First-principles data

Crystal	Symmetry	Case	Functional	Volume [Å³ per atom]	expt.
orthorhombic Rb2PtS2	No. 71	-	PET-MAD-S 1.6 (machine-learned potential)	26.5	volume = 26.33 Å³/atom (diffraction)
Ir2CuPt	Fm-3m	-	MS0	13.6	-
calcite-type magnesium carbonate	-	-	LDA	8.9	volume = 9.32 Å³/atom (diffraction)
monoclinic Ca4PtPd	No. 12	-	PET-OMat-S (machine-learned potential)	32.6	-
orthorhombic ordered K0.5Li0.5CuBr2	No. 23	uniaxially strained by -1% along [010]	CHGNet 0.3.0 (machine-learned potential)	28.1	-
orthorhombic Ti3Si	No. 63	-	HSE06	15.3	-
InGa3Te3S	P3m1	-2% biaxial strain in the (0001) plane	SCAN+rVV10	28.5	-
monoclinic CdGaBiTe2Se2	No. 5	-	SevenNet-l3i5 (machine-learned potential)	29.6	-
La3SbBiAs	C2/c	at 0.5 GPa	r2SCAN+SOC	33.6	-
AuCd-type NbPt	-	uniaxially strained by +0.8% along [001]	HSE06	16.1	-
monoclinic ordered Ba0.5Ca0.5HOAt	No. 8	-	AM05	25.3	-
rhombohedral AsAt3	No. 148	6 GPa	PET-MAD-S 1.6+D3(BJ) (machine-learned potential)	32.6	-
rhombohedral Ta2PtAl3	No. 166	-	PBEsol	15.3	-
trigonal AgAuTe2	No. 156	-	LDA	28.5	-
rhombohedral tetraarsenic triselenide	No. 166	-	r2SCAN+D3(BJ)	22.8	-
monoclinic ordered BeGeP1.5Sb0.5	No. 5	-	SCAN	19.1	-